Simulation summary

HSE06 run on tetragonal SrMoCO₂ (P4/mmm, no. 123) finished: computed energy gap = 0.00 eV
rVV10 run on triclinic C₆Al₂Cl₁₀N₂S₄ (P1̄, no. 2), -1% uniaxial strain parallel to [001] finished: atomic volume = 21.6 A^3/atom; vs experiment: unstrained C6Al2Cl10N2S4 (P-1): volume 22.63 Å³/atom (293 K, diffraction)
GW (G0W0 from r2SCAN) run on monoclinic Sn₃Si₂GeN₈ (Cm, no. 8), under 10 GPa finished: computed lowest direct band-gap energy E_dir = 2.618 eV
PBEsol run on trigonal Zr₃CN₂ (P3̄m1, no. 164) finished: DOS within ~0.4 eV of EF = 0.290 states/eV per atom, ΔE relative to the P6̄m2 configuration = -0.290 meV/atom
PBEsol+D3 run on Rb2In2PbSn (P4mm) (remark: doubtful: it includes the strain energy of another functional's geometry) finished: formation energy per atom = -0.24 eV/atom
r2SCAN run on rhombohedral Ga₇N₂P₂As₃ (R3m, no. 160) finished: formation energy per atom = -0.27 eV/atom
r2SCAN run on monoclinic Ba₂MnB₂O₆ (C2/m, no. 12), treated as non-magnetic finished: ΔE vs. FM start = 3425 meV per Mn atom
HSE06 run on tetragonal ZrTi₂W (P4/mmm, no. 123) finished: DOS within ~0.2 eV of EF = 1.053 states/eV per atom, mean magnitude of the group velocity on the Fermi surface = 4.077 10⁵ m/s
r2SCAN+rVV10 run on triclinic C₁₄H₁₆Cl₂N₂O₆ (P1̄, no. 2), under 0.5 GPa finished: atomic volume = 8.9 A^3/atom; vs experiment: C14H16Cl2N2O6 (P-1) at ambient pressure: volume 9.91 Å³/atom (180 K, diffraction)
r2SCAN run on rhombohedral Sc₄PtAu₂Ga (R3̄m, no. 166) finished: DOS within ~0.2 eV of EF = 0.603 states/eV per atom, arithmetic mean of the Voigt and Reuss shear moduli = 40.86 GPa, Young's modulus (Voigt–Reuss–Hill average) = 109.5 GPa, elastic stiffness constant C11 = 174.0 GPa, elastic stiffness constant C12 = 94.04 GPa, elastic stiffness constant C13 = 73.63 GPa
SevenNet-l3i5 (machine-learned potential) run on Rb2SnSe2O8 (R-3m) (remark: without LO-TO splitting) finished: maximum zone-center phonon frequency (no LO-TO splitting) = 864 1/cm
PBEsol run on tetragonal CrPt₂Cd (P4/mmm, no. 123), -2.4% uniaxial strain parallel to [110] finished: net spin moment = 0.00 μB/atom
vdW-DF-cx run on NbReTe4 (Pmmn) finished: computed energy gap = 0.58 eV
LDA run on orthorhombic PbCdSe₂ (Pmc2₁, no. 26) finished: direction-averaged hole mass mh (harmonic mean) = 0.583 m_e
PET-OMat-S (machine-learned potential) run on V3Fe (Pm-3n) finished: atomic volume = 12.5 A^3/atom
PBEsol run on orthorhombic Fe₂TlTe₃ (Cmcm, no. 63), spiral magnetic structure, 90° turn angle finished: avg. NN distance rNN = 2.628 Å